Computed values

In experiments on bulk HfGe2 (Cmcm), the band gap is 0 eV (a metal, no gap). ZrSi2-type hafnium digermanide(001) (9.4 Å film) was studied in GGA-PBEsol, where its theoretical band gap equals 0.00 eV.
MgSiSb₂(010) (space group Pna2₁, no. 33) (4.5 Å film) was studied in HSE06@PBE, where its theoretical band gap equals 1.41 eV.
Within HSE06@PBE, the (10-10) surface of InAlO3 (space group P63/mmc) (5.6 Å film) is found to have a theoretical band gap of 3.18 eV.
Measurements on Y (phase not stated) find a band gap of 0 eV (metallic, no gap). Within DFT-LDA, fcc yttrium is found to have a theoretical band gap of 0.00 eV.
Experimentally, bulk TlBiS2 (R-3m) has a band gap of 0.4 eV. The (11-20) surface of TlBiS2 (space group R-3m) (8.2 Å film) was studied in PBE0@PBE, where its theoretical band gap equals 2.70 eV.
GeSc₂SeTe₃ (space group Imm2, no. 44) was studied in revPBE, where its theoretical band gap equals 0.32 eV.
A (100) film of CaPd2As2 (about 9 Å thick (on the ordered crystal's own axes), with P for the outermost As) was studied in DFT-LDA, where its theoretical band gap equals 0.00 eV.
A 2D sheet of PbSb₂Te₄ was studied in HSE, where its theoretical band gap equals 1.15 eV.
RbKSn2O3 (space group R-3m) was studied in SCAN, where its theoretical band gap equals 1.23 eV.
Experiment gives Sn3SSe5 (alloy, P-3m1) an optical gap of 1.41 eV (300 K, piezoreflectance). Within HSE, Sn₃SSe₅ (space group Cm, no. 8) is found to have a theoretical band gap of 1.42 eV.
When SiC (P63mc) is measured, the band gap is 3.3 eV (2H). wurtzite carborundum was studied in PBE0@PBE, where its theoretical band gap equals 3.82 eV.
Within GGA-PBEsol, orthorhombic caesium lead bromide (space group Pnma, no. 62) is found to have a theoretical band gap of 2.75 eV.
Within WC, TaRu3 (space group Pm-3m) is found to have a theoretical band gap of 0.00 eV.
As measured, bulk Bi (R-3m) has a smallest direct gap of 0.01 eV (semimetal, gap at L point, approximate). Within BLYP, rhombohedral elemental bismuth(101̄1) (11.3 Å film) is found to have a theoretical band gap of 0.00 eV.
Within GGA-PBE, NaLiCr₂F₈ (space group Immm, no. 71) is found to have a theoretical band gap of 1.61 eV.
Ba₂Ag₂PBi(112̄0) (space group P6̄m2, no. 187) (9.4 Å film) was studied in r²SCAN+D3(BJ), where its theoretical band gap equals 0.80 eV.
In experiments on GaP (F-43m), the band gap is 2.3 eV (zinc-blende, indirect). zinc-blende GaP (space group F-43m) was studied in HSE, where its theoretical band gap equals 2.30 eV.
Experimentally, bulk Sn (α) has a band gap of 0.0 eV (0 K, direct). elemental tin(0001) (space group P6₃/mmc, no. 194) (15.4 Å film, hydrogen-capped) was studied in DFT-LDA, where its theoretical band gap equals 0.00 eV.
Within PBE+D3(BJ), a 2D sheet of InGaSe₂ (space group R3m, no. 160) (2 layers) is found to have a theoretical band gap of 1.01 eV.
In the lab, AgInSe2 (I-42d) shows a band gap of 1.23 eV (approximate value). chalcopyrite AISe (space group I4̄2d, no. 122) was studied in PW91, where its theoretical band gap equals 0.00 eV.
Experiment gives bulk SrO (Fm-3m) a band gap of 5.7 eV. The (110) surface of rock-salt SrO (space group Fm-3m) (9.1 Å film) was studied in HSE, where its theoretical band gap equals 2.62 eV.
Within GGA-PBEsol, Al₂NP(112̄0) (space group R3m, no. 160) (8.6 Å film) is found to have a theoretical band gap of 0.62 eV.
In the lab, bulk CdSnAs2 (chalcopyrite, I-42d) shows a band gap of 0.26 eV (0 K). Within GGA-PBEsol, cadmium tin diarsenide(112̄0) (space group R3̄m, no. 166) (4.0 Å film) is found to have a theoretical band gap of 1.12 eV.
In₄P₃As (space group Amm2, no. 38) was studied in PBE0@PBE, where its theoretical band gap equals 1.48 eV.